Hf2Ag (I4/mmm), under 6 GPa / MACE-MPA-0 (machine-learned potential) / lowest zone-center optical phonon frequency (negative if imaginary): 118.9 cm⁻¹
AuCuSn2 (Pnnm), +3% biaxial strain in the (100) plane / PET-OMat-S (machine-learned potential) / energy difference ΔE with respect to the unstrained lattice: 15.24 meV/atom / average in-plane stress (tensile positive): 3.546 GPa
Cd2HgTe3 (P3m1) / PBEsol+D3(BJ) / average volume per atom: 32.7 Å³ per atom
Ti3Nb2N5 (R-3m) / rSCAN / electronic density of states near the Fermi level (within about 0.2 eV): 0.411 states/eV per atom
SrCaTi2O6 (I-42m), -1% axial strain in the [110] direction / DFT-r2SCAN / a: 5.420 angstrom / cell length c: 7.867 angstrom / density: 4.591 g/cm3 / average distance from each atom to its closest neighbor: 2.057 angstrom / d_min(Ca–first shell): 2.445 angstrom / largest Ca–ligand distance in the first coordination shell: 2.710 angstrom
wurtzite aluminum antimonide, -0.5% isotropic strain within the (11-20) plane / PET-OMat-S (machine-learned potential) / energy difference ΔE with respect to the unstrained lattice: 0.480 meV/atom / average in-plane stress (tensile positive): -0.502 GPa
R8 germanium / GFN1-xTB (tight binding) / average volume per atom: 22.4 Å³ per atom; vs experimental value: Ge (Fd-3m): volume = 22.64 Å³/atom (298 K, diffraction)
Sc3NiBC3 (Cm) / DFT-PBE / electronic density of states near the Fermi level (within about 0.2 eV): 0.392 states/eV per atom
AgKBr2 (P4/mmm) / DFT-PBE / average volume per atom: 27.4 Å³ per atom
NaY2FeO6 (R-3), +3% axial strain in the [0001] direction / DFT-r2SCAN / mh* (harmonic average over directions): 3.302 mₑ / max. atomic spin moment ms: 2.616 μB / energy difference ΔE with respect to the unstrained lattice: 4.767 meV/atom / uniaxial stress (+ tensile, − compressive): 4.504 GPa
LaTaO4 (C2/c) / DFT-PBE / average volume per atom: 14.1 Å³ per atom; vs experimental value: LaTaO4 (Cmc21): volume = 13.61 Å³/atom (diffraction)
Sr2ZrTiO6 (P4/mmm) / DFT-PBEsol / lowest zone-center optical phonon frequency (negative if imaginary): -211.8 cm⁻¹